Experiment gives unstrained ZnAl2Se4 (I-4) a volume of 23.58 Å³/atom (diffraction). According to r2SCAN, zinc aluminum selenide (ZnAl2Se4) (I-42m) (+2% biaxial strain parallel to (110)) has a mean atomic volume of 25 Å^3/atom.
At the PBEsol level, AlInLa2O2Sr4 (I4/mmm) (remark: without LO-TO splitting) shows a highest Γ-point phonon frequency of 330 1/cm.
At the optB88-vdW level, Pb4SnTe5 (I4/mmm) shows a ΔHf of -0.5 eV atom⁻¹.
At the PBEsol level, ScCu2Ga (P4/mmm) shows a ρ × λ (directional average) of 12.35 10⁻¹⁶ Ω m², a ρ0λ within the basal plane of 12.01 10⁻¹⁶ Ω m², a ρλ along the c-axis of 13.07 10⁻¹⁶ Ω m², a Poisson's ratio from the Hill-averaged bulk and shear moduli of 0.390, a longitudinal wave velocity of the polycrystalline aggregate of 4.527 km/s and a speed of sound (shear waves, polycrystal) of 1.920 km/s.